Calculations on La$_{2}$PdCuGe$_{2}$ [P-6m2, hexagonal] (uniaxial strain ε = +2.4% along [1-100]) with r2SCAN yield a mean transverse strain of -0.794 %.

With PET-OMAD-S (machine-learned potential), we obtain for W2NiB2 [Immm] (remark: without LO-TO splitting) a highest zone-center phonon frequency of 666 cm⁻¹.

With optB88-vdW, we obtain for ScAgSe$_{2}$ [R3m, rhombohedral] a volume of 24.2 Å³ per atom.

Calculations on IrInO$_{4}$ [I4$_{1}$md, tetragonal] with r2SCAN+D3(BJ)-ATM+SOC yield a density of states within about 0.4 eV of the Fermi level of 0.468 states/eV per atom.

With HSE06, we obtain for Be$_{4}$Te$_{3}$Se [Amm2, orthorhombic] a longest distance from Be to its first shell of neighbours of 2.506 Å.

Calculations on Ti4PdPt3Ge4 [P-43m] with DD-r2SCANH yield a calculated band gap of 1.32 eV.

Calculations on Cd$_{4}$Zn$_{2}$STe$_{5}$ [P3m1, trigonal] with r2SCAN (remark: without LO-TO splitting) yield a highest zone-center phonon frequency of 278 cm⁻¹.

Calculations on Al8P4As3Sb [P3m1] with LDA yield a calculated smallest direct gap of 0.456 eV.

Calculations on MgCd3S4 [P3m1] with HISS yield a volume of 24.4 Å³ per atom.

Calculations on FrRb2Ag3As2 [R-3m] with PBEsol (remark: doubtful) yield a hole mass (harmonic mean over directions) of 0.571 m_e.

Calculations on Au$_{8}$MnCu$_{3}$ [C2/m, monoclinic] with SevenNet-0 (machine-learned potential) yield a formation energy of -0.05 eV per atom.

With r2SCAN, we obtain for Ba$_{2}$SrPbPt$_{2}$O$_{6}$ [Cm, monoclinic] ((010) in-plane biaxial strain of -1.6%) an energy relative to the unstrained cell of 5.374 meV/atom and a mean in-plane stress, positive in tension of -3.364 GPa.

With HSE06, we obtain for ZnV$_{2}$Ga$_{4}$ [I4/mmm, tetragonal] a volume of 15.4 Å³ per atom.

With r2SCAN+D3(BJ), we obtain for ZrHf$_{2}$S$_{2}$Se$_{4}$ [P3m1, trigonal] a mean electron effective mass of 0.63 electron masses.

Experiment gives Au4Al (P213) a volume of 16.59 Å³/atom (diffraction). Calculations on Au$_{4}$Al [Cmmm, orthorhombic] with r2SCAN+D4+SOC yield a volume of 17.7 Å³ per atom.

Calculations on VWRhPt [Pmmm, orthorhombic] with HSE06 yield a lowest optical phonon at the zone centre (negative if imaginary) of 114.5 cm⁻¹.

Calculations on Ti$_{2}$FeIr$_{2}$PdAl$_{2}$ [P-4m2, tetragonal] ((001) in-plane biaxial strain of -2%) with AM05 yield a density of states within about 0.2 eV of the Fermi level of 0.496 states/eV per atom, a spin polarisation near the Fermi level of 8.19 % and a largest spin moment on one atom of 0.601 μB.

Calculations on Al$_{5}$P$_{3}$As$_{2}$ [I-4m2, tetragonal] with LDA (remark: doubtful) yield a mean electron effective mass of 0.36 electron masses.

As measured, SrCuSeF (P4/nmm) has an optical gap of 2.8 eV (at an unstated temperature, by optical transmission, on a film). Calculations on SrCuSeF [P4/nmm] with HLE17 yield a calculated smallest direct gap of 2.242 eV.

With r2SCAN+D3(BJ)-ATM, we obtain for CsRbLi$_{2}$Te$_{2}$ [P4mm, tetragonal] a mean electron effective mass of 0.27 electron masses.

With MACE-MPA-0 (machine-learned potential), we obtain for TlCdInI2Br4 [C2] a transverse speed of sound in a polycrystal of 1.060 km/s and an elastic Debye temperature of 104.2 K.

Calculations on ReTiMo2Te8 [Pmm2] with LDA yield a net magnetic moment of 0.00 μB per atom.

With PBEsol, we obtain for HgCdSe$_{2}$ [P3m1, trigonal] a formation energy of -0.38 eV per atom.

Experiment gives BaGa2As2 (P21/c) a volume of 25.62 Å³/atom (200 K, diffraction). With PET-OMat-S (machine-learned potential), we obtain for BaGa$_{2}$As$_{2}$ [R-3m, rhombohedral] a volume of 27.0 Å³ per atom.

Calculations on W$_{3}$S$_{5}$Se [P3m1, trigonal] with HSE06+D3(BJ) yield a calculated band gap of 1.23 eV.

With N12, we obtain for WRu3 [Pm-3m] a volume of 14.0 Å³ per atom.

Experiment gives La2Zr2O7 (pyrochlore, Fd-3m) a thermal conductivity of 1.56 W/(m K). With PET-MAD-S 1.6 (machine-learned potential), we obtain for lanthanum zirconate (La$_{2}$Zr$_{2}$O$_{7}$) [C2/m, monoclinic] a mean lattice thermal conductivity at 300 K of 3.604 W/(m K) and a mean lattice thermal conductivity at 300 K with a single isotope of each element of 3.608 W/(m K).

Calculations on magnesium orthovanadate (Mg$_{3}$V$_{2}$O$_{8}$) [Cmce, orthorhombic] ((001) in-plane biaxial strain of -0.5%) with r2SCAN (remark: without LO-TO splitting) yield a highest zone-center phonon frequency of 930 cm⁻¹.

Calculations on MnGa$_{2}$In$_{6}$ [P-62m, hexagonal] with LDA (remark: doubtful: it includes the strain energy of another functional's geometry) yield a formation energy of 0.13 eV per atom.

With GFN1-xTB (tight binding), we obtain for GeSi$_{3}$ [I-42d, tetragonal] (uniaxial strain ε = -1.5% along [100]) a lowest optical phonon at the zone centre (negative if imaginary) of 93.16 cm⁻¹.

Calculations on MgLa2Y [P4mm] (+0.8% biaxial strain in the (001) plane) with r2SCAN (remark: without LO-TO splitting) yield a highest zone-center phonon frequency of 208 cm⁻¹.

Calculations on Na$_{2}$Ca$_{2}$AsP [P-4m2, tetragonal] with LDA yield a mean electronic relative permittivity of 6.378, a long-wavelength refractive index (mean over directions) of 2.526 and a birefringence (extraordinary less ordinary index) of 0.001.